Calculated properties

Ba4SrAu2O8 (I4/mmm) | HSE | calculated direct band gap 2.79 eV
Mg<sub>3</sub>Se<sub>2</sub>S (P-3m1, #164) | HSE | calculated direct band gap 3.64 eV | calculated fundamental gap including spin–orbit effects 2.64 eV
Ca(VO)2(PO4)2 (Fdd2) | r2SCAN+U | calculated direct band gap 1.69 eV
CsSmZnTe<sub>3</sub> (Cmcm, #63) | HSE (remark: 4f levels left out) | calculated direct band gap 2.11 eV | calculated fundamental gap including spin–orbit effects 1.88 eV
La<sub>2</sub>(CN<sub>2</sub>)<sub>3</sub> (C2/m, #12) | r²SCAN | calculated direct band gap 3.06 eV
monoclinic Cu<sub>2</sub>SiS<sub>3</sub> (Cc, #9) | HSE | calculated direct band gap 2.46 eV [observed: band gap 2.56 eV (powder)]
ZnAlAsS (R3m) | HSE | calculated direct band gap 2.22 eV | calculated fundamental gap including spin–orbit effects 2.12 eV | density 3.85 g cm⁻³ | decomposition energy (negative if stable) 2 meV per atom
Ag<sub>3</sub>SbSe<sub>2</sub>S<sub>2</sub> (C2, #5) | HSE | calculated direct band gap 1.07 eV | calculated fundamental gap including spin–orbit effects 1.06 eV
chromium oxide bromide (CrOBr) (Pmmn, #59) | r2SCAN+U+rVV10 | calculated direct band gap 1.81 eV
ScIn3S6 (I41/amd) | HSE | calculated direct band gap 1.88 eV | calculated fundamental gap including spin–orbit effects 1.80 eV | density 4.08 g cm⁻³ | decomposition energy (negative if stable) 20 meV per atom
RbBaP (P4/nmm, #129) | HSE | calculated direct band gap 1.37 eV | density 3.35 g cm⁻³ | decomposition energy (negative if stable) 57 meV per atom
ZnBe<sub>2</sub>S<sub>3</sub> (Cmc2<sub>1</sub>, #36) | HSE | calculated direct band gap 4.91 eV
PbSb2Te4 (R-3m) | HSE | calculated direct band gap 0.78 eV | calculated fundamental gap including spin–orbit effects 0.29 eV | density 6.75 g cm⁻³ | decomposition energy (negative if stable) 10 meV per atom
Cu<sub>3</sub>GeO<sub>4</sub> (Cmcm, #63) | r2SCAN+rVV10 | calculated direct band gap 0.70 eV
zabuyelite (dilithium carbonate) | HSE | calculated direct band gap 7.43 eV | density 2.09 g cm⁻³ | decomposition energy (negative if stable) -235 meV per atom [observed: optical gap 7.5 eV (roughly, between 7.1 and 7.6 eV by the onset's assumed shape, at 295 K, by reflection electron energy loss spectroscopy), density 2.11 g/cm³ (273 K)]
DySCl (P2<sub>1</sub>/c, #14) | HSE (remark: 4f levels left out) | calculated direct band gap 3.75 eV | calculated fundamental gap including spin–orbit effects 3.64 eV